DFT results

a (100)-oriented CsO₂Rb surface (space group Imm2) (slab thickness = 10.5 Å) was studied in PBE+D4, where its conduction band minimum below the vacuum level equals 1.1 eV. a (11-20)-oriented manganese monotelluride surface (space group P6₃/mmc) (slab thickness = 4.1 Å) was studied in DFT (PBEsol) (remark: not the ground state), where its net spin moment equals 2.1 μB/atom. Within r2SCAN+D3(BJ), substitutional bromine on the sulfur site (Br_S) (site 3 of 4) in MoS₄W (space group P-3m1) (1/32 substitution) is found to have an energy of substitution of 2.1 eV. Ge₂N₈Si₃Zr (space group C2/m) was studied in DFT-LDA (remark: doubtful), where its hole effective mass (harmonic mean over directions) equals 0.877 m_e. BiSb₅Te₉ (space group Cm) was studied in PBE+D3(BJ), where its volume per atom equals 32 Å^3/atom. Substitutional tantalum on the zirconium site (Ta_Zr) in HfNZr (space group Pmn2₁) (1/8 substitution) was studied in DFT (PBEsol), where its electronic density of states near the Fermi level (within about 0.4 eV) equals 0.446 states/eV per atom. Within PET-MAD-S 1.6 (machine-learned potential), Pb₄Se₃Te (space group R3m) is found to have a shear modulus (VRH average) of 10.43 GPa, a Young's modulus E in the Hill approximation of 26.81 GPa, a c11 of 33.61 GPa, a c12 of 13.42 GPa, a c13 of 15.52 GPa and a c33 of 31.40 GPa. A film with its surfaces parallel to the (111) planes of calcium difluoride (ca. 13 Å thick) was studied in DFT (PBE), where its valence band maximum below the vacuum level equals 8.0 eV. Within PET-MAD-S 1.6+D3(BJ) (machine-learned potential), an isolated sheet of skippenite (Bi₂Se₂Te) (N = 3 layers) is found to have a cleaving energy of 0.3 J/m2. Within r2SCAN meta-GGA, a (010)-oriented Mo₂NbW₂ surface (space group Cm) (slab thickness = 4.5 Å) is found to have an electron work function of 4.5 eV. Within r2SCAN+rVV10, a (11-20)-oriented AlAsInP surface (space group R3m) (slab thickness = 16.3 Å) is found to have a conduction band minimum below the vacuum level of 4.1 eV. a (010)-oriented yttrium orthoniobate surface (space group P2/c) (slab thickness = 10.8 Å) was studied in SevenNet-0 (machine-learned potential), where its surface formation energy equals 1.1 J/m2. Within DFT (PBE), an isolated sheet of Bi₂Sb₂SeTe₅ (remark: doubtful) is found to have a conduction band minimum below the vacuum level of 4.4 eV. Within PET-OMat-S (machine-learned potential), a (0001)-oriented hcp copper surface (slab thickness = 10.3 Å) is found to have a surface formation energy of 1.4 J/m2. Measurements on Cu (fcc, Fm-3m) find a mean surface energy of 1.7 J/m². An isolated sheet of Hf₃S₅Se (space group R3) (N = 3 layers) was studied in HSE06@PBE, where its calculated lowest direct bandgap equals 2.483 eV. In the lab, bulk Hf3S5Se (alloy, P-3m1) shows a band gap of 1.73 eV (300 K, optical absorption edge). TaNb5N6 (space group R32) was studied in SCAN (remark: doubtful: it includes the strain energy of another functional's geometry), where its heat of formation equals -1.4 eV/atom.